Simulation summary

We ran r2SCAN on Cu2TbGe2 in #139 and found that its C11 is 195 GPa, its C12 is 58.2 GPa, its C13 is 79.8 GPa, its C33 is 186 GPa, its C44 is 69.3 GPa and its C66 is 53.1 GPa.
We ran r2SCAN+rVV10 on Bi3Sr4 in #220 and found that its ε″ (interband, 0.5 eV) is 39, its ε″ (interband, 0.75 eV) is 6.6, its ε″ (interband, 1 eV) is 6.4, its ε″ (interband, 1.25 eV) is 5.4, its ε″ (interband, 1.5 eV) is 2.0 and its ε″ (interband, 2 eV) is 0.43.
When C16H28N2NiO10S4 in P-1 is calculated with r2SCAN+rVV10, the mean atoms-in-molecules (AIM) basin volume for N is 10.3 Å^3, the mean atoms-in-molecules (AIM) basin volume for H is 4.6 Å^3, the mean atoms-in-molecules (AIM) basin volume for Ni is 13.8 Å^3, the mean atoms-in-molecules (AIM) basin volume for C is 7.2 Å^3, the mean atoms-in-molecules (AIM) basin volume for O is 17.5 Å^3 and the mean atoms-in-molecules (AIM) basin volume for S is 27.1 Å^3.
When Cu4RhLa in #65 is calculated with r2SCAN, the ε″ (interband, 0.5 eV) is 58, the ε″ (interband, 0.75 eV) is 56, the ε″ (interband, 1 eV) is 24, the ε″ (interband, 1.25 eV) is 21, the ε″ (interband, 1.5 eV) is 32 and the ε″ (interband, 2 eV) is 26.
When SnGa4Se7 in #7 is calculated with r2SCAN+rVV10, the Ga 4s orbital occupancy per atom is 1.0, the occupied Ga 4s band centre relative to the VBM is -7.02 eV, the Ga 4p orbital occupancy per atom is 1.7, the Sn 5s orbital occupancy per atom is 1.9, the occupied Sn 5s band centre relative to the VBM is -5.13 eV and the Sn 5p orbital occupancy per atom is 1.7.
Measurements on BaTiS3 (quasi-1D hexagonal, P63cm) find a band gap of 0.28 eV (optical absorption). When BaTiS3 in P21/m is calculated with HSE06, the calculated electronic band gap is 1.82 eV.
When PdSrBaF6 in #41 is calculated with r2SCAN, the average volume per atom is 16.9 A^3/atom.
We ran r2SCAN on Cu2Pt3Ti in #65 and found that its real permittivity ε′ at 633 nm is 9.8 and its imaginary permittivity ε″ at 633 nm is 28.
We ran r2SCAN+U on PdNi3Ag3O8 in #12 and found that its ρλ product along the least favorable axis is 97.5 ×10⁻¹⁶ Ω m² and its degree of spin polarization of the current is -45 %.
When BiAuSr in #194 is calculated with r2SCAN+rVV10, the Au 5d orbital occupancy per atom is 9.8, the DOS-weighted average of E − EF over occupied Au 5d states is -4.95 eV, the Bi 6s orbital occupancy per atom is 1.8, the DOS-weighted average of E − EF over occupied Bi 6s states is -11.51 eV, the Bi 6p orbital occupancy per atom is 4.4 and the DOS-weighted average of E − EF over occupied Bi 6p states is -2.80 eV.
When BaRuInGa2 in P4/mmm is calculated with r2SCAN, the heat of formation is -0.46 eV/atom.
When Lu5Ge3 in P63/mcm is calculated with r2SCAN, the Lu 5d orbital occupancy per atom is 2.1, the DOS-weighted average of E − EF over occupied Lu 5d states is -2.38 eV, the Lu 4f orbital occupancy per atom is 14, the DOS-weighted average of E − EF over occupied Lu 4f states is -5.11 eV, the Ge 4s orbital occupancy per atom is 1.3 and the DOS-weighted average of E − EF over occupied Ge 4s states is -8.79 eV.
We ran r2SCAN on Nb2Ba2O7 in #36 and found that its CBM effective mass is 1.70 m₀.
When FeRhPtZn in F-43m is calculated with r2SCAN + spin-orbit coupling, the spin magnetization μ₀M is 0.92 T.
When NiSc6Sb2 in #189 is calculated with r2SCAN, the unsigned on-site spin magnetic moment (Ni, w/ SOC) is 0.27 μB and the net spin moment with SOC is 4.30 μB per formula unit.
We ran r2SCAN on RuZrB4 in #55 and found that its Zr 4d orbital occupancy per atom is 2.8, its DOS-weighted average of E − EF over occupied Zr 4d states is -4.19 eV, its Ru 4d orbital occupancy per atom is 7.1, its DOS-weighted average of E − EF over occupied Ru 4d states is -3.80 eV, its B 2p orbital occupancy per atom is 2.5 and its DOS-weighted average of E − EF over occupied B 2p states is -5.57 eV.